DFT results

Crystal & Space group & System & Method & Remark & Result & measured \\
\hline
Si4Ge3C & P-43m & - & DFT-LDA & - & density of states within about 0.2 eV of the Fermi level 0.062 states/eV per atom & - \\
2H beta-gallium selenide & - & +2.4% biaxial strain in the (0001) plane & HSE06@PBE & - & calculated smallest direct gap 1.004 eV & unstrained GaSe (P63/mmc): smallest direct gap = 1.97 eV (powder, diffuse reflectance) \\
ordered Hf0.75Zr0.25O2 & P1 & +1.5% biaxial strain in the (001) plane & DFT (PBEsol) & doubtful & energy relative to the unstrained cell 6.472 meV/atom & - \\
AlGaIn4N6 & P3m1 & - & DFT (PBEsol) & doubtful & formation energy -0.26 eV/atom & - \\
hafnium silicate & P2_1 & -1% biaxial strain in the (001) plane & B3LYP+D3(BJ) & - & calculated band gap 6.57 eV & unstrained HfSiO4 (amorphous): band gap = 6.0 eV \\
RbBiTe2 & P63/mmc & - & MACE-MPA-0 (machine-learned potential) & - & bulk modulus 21 GPa & - \\
FeCo & P-6m2 & - & DFT (PBE) & - & density of states within about 0.2 eV of the Fermi level 1.829 states/eV per atom; mean Fermi velocity 2.447 10⁵ m/s & - \\
InAu4Y & F-43m & - & r2SCAN meta-GGA & doubtful: it includes the strain energy of another functional's geometry & formation energy -0.44 eV/atom & - \\